First-principles data

Ni3TiSi3Ge in Pm, No. 6 by vdW-DF-cx -> volume 13 Å³ per atom
MnFe2Ge in R-3m, +1.5% biaxial strain in the (0001) plane by DFT (PBE) (remark: doubtful) -> volume 12 Å³ per atom
rock-salt magnesium selenide in Fm-3m, No. 225 by PET-OMAD-S+D3(BJ) (machine-learned potential) -> volume 19 Å³ per atom
ZnCd3SSe3 in Pm, No. 6, +0.8% biaxial strain parallel to (001) by DFT (PBE) -> volume 27 Å³ per atom
ZrLi4CO6 in C2, No. 5, at p = 16 GPa by DFT (r2SCAN) -> volume 9 Å³ per atom
spinel cadmium thioaluminate by PW91 -> volume 20 Å³ per atom [measured: CdAl2S4 (I-4): volume 22.82 Å³/atom (diffraction)]
ZnHg2S2Se in P3m1, No. 156, -3% uniaxial strain parallel to [1-100] by r2SCAN+rVV10 -> volume 24 Å³ per atom
Sr2ZrTiO6 in Fm-3m, -2% biaxial strain in the (111) plane by rigid-ion Morse (force field) -> volume 13 Å³ per atom
VReSTe3 in P3m1, at 1 GPa by r2SCAN+D3(BJ) -> volume 22 Å³ per atom
ordered Cd0.5Mg0.5Te in P3m1, No. 156 by DFT (PBE) -> volume 35 Å³ per atom
ScInN2 in R-3m, +2.4% uniaxial strain along [1-100] by PET-MAD-S 1.6+D3(BJ) (machine-learned potential) -> volume 12 Å³ per atom
Sn2InCu3Ag2 in Pm, No. 6 by DFT (PBE) -> volume 19 Å³ per atom
tellurium-I, -1.5% biaxial strain parallel to (0001) by PET-OMat-S+D3(BJ) (machine-learned potential) -> volume 32 Å³ per atom [measured: unstrained Te (P3121): volume 33.94 Å³/atom (diffraction)]
Ta2Pt3Se8 in Pbam, No. 55, -1% biaxial strain parallel to (001) by DFT (PBEsol) -> volume 22 Å³ per atom
ScInO3 in R32, No. 155 by DFT (PBE) -> volume 13 Å³ per atom
YGa2B3As6 in P3m1, No. 156 by DFT (LDA) -> volume 17 Å³ per atom
Nb2Ta2TiN5 in C2/m, No. 12, +1% biaxial strain parallel to (001) by SevenNet-l3i5 (machine-learned potential) -> volume 11 Å³ per atom
Ta2ZrHf3N6 in C2, No. 5, +1.2% uniaxial strain parallel to [001] by PET-OMAD-S (machine-learned potential) -> volume 11 Å³ per atom
Sn4S2SeTe in Pm, No. 6, -1% biaxial strain parallel to (100) by rev-vdW-DF2 -> volume 28 Å³ per atom
TiZr2Pb3O9 in Pm, No. 6 by MACE-MPA-0 (machine-learned potential) -> volume 15 Å³ per atom
ZnMg2O3 in P-3m1, No. 164, +1% biaxial strain parallel to (11-20) by rigid-ion Morse (force field) -> volume 9 Å³ per atom
RuCoAl2 in P4/mmm by DFT (LDA) -> volume 12 Å³ per atom
HfWTi3C5 in R3m by DFT (PBE) -> volume 11 Å³ per atom
ordered Mg0.875Zn0.125O in Cmmm, No. 65, -1.5% uniaxial strain parallel to [100] by PET-OMAD-S+D3(BJ) (machine-learned potential) -> volume 9 Å³ per atom